DFT results

Calculations on YCuF6 in R-3m with DFT (PBEsol) (remark: doubtful) yield an average nearest-neighbor distance of 1.950 Å and a c lattice constant of 6.622 Å.
Calculations on Ni2In3Bi in Fmm2 with DFT (PBEsol) yield a DOS within ~0.2 eV of EF of 0.494 states/eV per atom.
Experiment gives unstrained TiAu (Pm-3m) a volume of 17.23 Å³/atom (diffraction). Calculations on B11 TiAu in P4/nmm (+1% biaxial strain in the (001) plane) with PET-OMat-S (machine-learned potential) yield a volume of 17 Å³ per atom.
Calculations on Co2Pt4AuCu in P4mm with PET-OMat-S (machine-learned potential) (remark: without LO-TO splitting) yield a top zone-centre optical mode of 236 cm^-1.
Calculations on C18H16N2O4 in P-1 with HSE06+D3 yield a theoretical direct band gap of 3.653 eV and a hole conductivity effective mass (directional harmonic mean) of 3.663 m₀.
With DFT (PBEsol), we obtain for MnFe7B8 in Cm a theoretical energy band gap of 0.0 eV.
With rev-vdW-DF2, we obtain for ordered Hf0.25Ti0.75Se2 in C2/m (biaxially strained by +1.5% in the (001) plane) (remark: doubtful: the average over energy may be far from the value at the Fermi level itself, and can even change the other way) a DOS within ~0.4 eV of EF of 0.299 states/eV per atom.
Calculations on Ba2AgAu4Sb3 in P-4m2 (+1.5% axial strain in the [110] direction) with DFT (PBEsol) yield a DOS within ~0.2 eV of EF of 0.274 states/eV per atom, a strain energy per atom of 0.467 meV per atom and a uniaxial stress (tension positive) of 0.499 GPa.
With DFT-LDA, we obtain for Ta3W2Mo in Cmmm a DOS within ~0.4 eV of EF of 0.720 states/eV per atom.
Calculations on Zr2BN in Cmcm with DFT (PBEsol) yield a volume of 13 Å³ per atom.
Calculations on Y4AuZn in P4/mmm (+2.4% biaxial strain in the (001) plane, other dimensions held) with MACE-MPA-0 (machine-learned potential) yield a strain energy per atom of 11.07 meV per atom and an average in-plane stress (tensile positive) of 2.623 GPa.
Calculations on Cs3MoO3H3 in R3 (+1% axial strain in the [1-100] direction) with MACE-MPA-0 (machine-learned potential) yield a strain energy per atom of 0.218 meV per atom and a uniaxial stress (tension positive) of 0.325 GPa.
With r²SCAN+rVV10, we obtain for CaPb2Br6 in R-3m a formation enthalpy of -1.7 eV per atom.
In experiments on K2IrBr6 (Fm-3m), the highest zone-centre phonon is 233 cm⁻¹ (295 K, infrared spectroscopy). Calculations on cubic K2IrBr6 with PET-OMat-S (machine-learned potential) (remark: without LO-TO splitting) yield a top zone-centre optical mode of 217 cm^-1.
With DFT (PBEsol), we obtain for Fr2NaLiSe2 in P-4m2 a second-order elastic constant C13 of 15.40 GPa, a second-order elastic constant C33 of 28.04 GPa, a second-order elastic constant C44 of 9.94 GPa, a Poisson's ratio νH in the Hill approximation of 0.276, an aggregate compressional wave velocity VP of 2.502 km s⁻¹ and a transverse sound velocity vt of the polycrystalline aggregate of 1.392 km s⁻¹.
Calculations on RbCuFeTe2 in I-4m2 with PBEsol+DMFT (remark: not the ground state) yield a maximum long-time d-shell magnetic moment in the paramagnetic phase of 3.777 μB and an instantaneous d-shell moment (maximum over sites) of 3.814 μB.
Calculations on SrScAgSSe2 in Cmcm with evGW@r²SCAN yield a theoretical direct band gap of 3.131 eV.
With hybrid DFT (HSE06), we obtain for ScCr2B6 in P6/mmm a second-order elastic constant C13 of 59.25 GPa, a second-order elastic constant C33 of 377.7 GPa, a second-order elastic constant C44 of 193.5 GPa, a largest on-site spin moment of 2.552 μB, a Poisson's ratio νH in the Hill approximation of 0.114 and an aggregate compressional wave velocity VP of 10.46 km s⁻¹.
Calculations on Sc2PdAl4Ge2 in I4/mmm with MS-B86bl yield a theoretical energy band gap of 0.0 eV.
With WC, we obtain for RbSbV2O6 in I-42m (at 6 GPa) a DOS within ~0.2 eV of EF of 0.399 states/eV per atom, a spin polarisation in the vicinity of the Fermi level of 65.72 % and a largest on-site spin moment of 0.953 μB.
With hybrid DFT (HSE06), we obtain for NaLaIn2I6 in R3 (-1.5% axial strain in the [0001] direction) (remark: doubtful: two programs disagree under PBEsol) an average electron effective mass of 1.57 m₀.
Calculations on La2Ag2ZnCd in P-3m1 with DFT (PBEsol) yield a volume of 23 Å³ per atom.
Calculations on YMnCoGe2 in I-4m2 with DFT (r2SCAN) yield a net magnetic moment μ of 0.7 Bohr magnetons per atom.
With SevenNet-l3i5 (machine-learned potential), we obtain for Sc3Au2In in P4/mmm a second-order elastic constant C44 of 29.38 GPa, a Poisson's ratio νH in the Hill approximation of 0.382, an aggregate compressional wave velocity VP of 3.631 km s⁻¹, a transverse sound velocity vt of the polycrystalline aggregate of 1.585 km s⁻¹ and an elastic-constant Debye temperature TD of 193.2 K.